Calculated properties

crystal & space group & functional & average volume per atom [Å^3/atom] & measured \\
\hline
CaAg10Zn2 & Fmmm & r2SCAN & 18.2 & - \\
V5Mn4P4 & I4/m & r2SCAN & 12.2 & - \\
NiPt5Ga2 & Pbam & r2SCAN & 14.4 & - \\
C5H5AgO4 & No. 4 & r2SCAN+rVV10 & 9.8 & - \\
MnZn & No. 129 & r2SCAN & 14.3 & MnZn (Pm-3m): volume = 14.47 Å³/atom (diffraction) \\
RbTl(BH4)2 & No. 166 & r2SCAN & 13.4 & - \\
rhombohedral tetraboron carbide & - & r2SCAN & 7.4 & - \\
Rb2TcBr5Cl & No. 107 & r2SCAN+rVV10 & 30.6 & - \\